DFT results

HfSnO4 [Cmmm], +3% biaxial strain in the (001) plane by LDA → mean atomic volume 13 Å³ per atom
In2PAs [R3m] by GFN1-xTB (tight binding) → mean atomic volume 27 Å³ per atom
HfWO5 [Pmma] by WC → mean atomic volume 13 Å³ per atom
Li2ZnTiH8 [P-1], +3% uniaxial strain along [001] by GGA-PBEsol → mean atomic volume 8 Å³ per atom
CdPbSe₂ [P3m1] by GGA-PBE → mean atomic volume 35 Å³ per atom
NbCo2Al [P4/mmm] by r²SCAN → mean atomic volume 13 Å³ per atom
AlBP₂ [P6̄m2] by PBE+D3(BJ) → mean atomic volume 20 Å³ per atom
GaO₆Pb₂Sb [P4/mmm] by optB88-vdW → mean atomic volume 13 Å³ per atom
CIn₂O [P3m1] by SevenNet-0 (machine-learned potential) → mean atomic volume 17 Å³ per atom
hafnium(IV) oxide (HfO₂) [I4/m] by r2SCAN+SOC → mean atomic volume 14 Å³ per atom [experiment: HfO2 (P21/c): volume = 11.53 Å³/atom (diffraction)]
Au3Li [Pm-3m] by PET-OMAD-S (machine-learned potential) → mean atomic volume 16 Å³ per atom [experiment: volume = 15.68 Å³/atom (diffraction)]
ordered InP₀.₈Sb₀.₂ [Imm2] by GFN1-xTB (tight binding) → mean atomic volume 28 Å³ per atom
B1 scandium monosulphide by GGA-PBEsol → mean atomic volume 17 Å³ per atom [experiment: volume = 17.23 Å³/atom (diffraction)]
Al₄Ni₂W₃ [C222] by GGA-PBEsol → mean atomic volume 14 Å³ per atom
ordered Sn₀.₅Si₀.₅O₂ [I4̄], +1% equibiaxial strain in (110) by WC → mean atomic volume 18 Å³ per atom
MnOsSn [P6₃/mmc] by SevenNet-0 (machine-learned potential) → mean atomic volume 17 Å³ per atom
ordered Ga₀.₅Al₀.₅P [P3m1] by PBEsol+D3(BJ) → mean atomic volume 20 Å³ per atom
lithium hexafluoroarsenate(V) (LiAsF₆) [R3̄] by GGA-PBEsol → mean atomic volume 12 Å³ per atom
Mo2PtAg [Pmm2], -2.4% uniaxial strain along [010] by PET-OMat-S (machine-learned potential) → mean atomic volume 16 Å³ per atom
ordered Al₀.₅Ga₀.₅As₀.₅P₀.₅ [Pmm2] by GFN1-xTB (tight binding) → mean atomic volume 22 Å³ per atom
ordered In₁.₅Al₀.₅NSb [Pmm2] by GGA-PBEsol → mean atomic volume 22 Å³ per atom
gallium mononitride (GaN) by r²SCAN → mean atomic volume 11 Å³ per atom [experiment: volume = 11.52 Å³/atom (diffraction)]
MoSi₆W₂ [C222], -1.2% equibiaxial strain in (010) by PET-OMat-S (machine-learned potential) → mean atomic volume 13 Å³ per atom
MoN₄W₂Zr [P2/m], +0.8% axial strain in the [100] direction by SevenNet-0 (machine-learned potential) → mean atomic volume 11 Å³ per atom
ScLuBiAlO6 [R3] by SevenNet-l3i5 (machine-learned potential) → mean atomic volume 12 Å³ per atom
ordered Si₀.₂₅Ge₀.₇₅ [P4̄m2] by GGA-PBEsol → mean atomic volume 22 Å³ per atom
ε-dititanium nitride [P4₂/mnm] by GGA-PBEsol → mean atomic volume 12 Å³ per atom [experiment: volume = 12.37 Å³/atom (diffraction)]
magnesium tin nitride (MgSnN₂) [P3m1] by PET-MAD-S 1.6 (machine-learned potential) → mean atomic volume 14 Å³ per atom
MoSTe [R3m], +2.4% biaxial strain in the (0001) plane by vdW-DF-cx → mean atomic volume 21 Å³ per atom
CoRu3Si4 [Pm] by PET-OMat-S (machine-learned potential) → mean atomic volume 13 Å³ per atom
Co₃Fe₃Pd [R3] by EAM (force field) → mean atomic volume 12 Å³ per atom
tetragonal WSi2 [I4/mmm] by SevenNet-0 (machine-learned potential) → mean atomic volume 14 Å³ per atom [experiment: volume = 13.48 Å³/atom (diffraction)]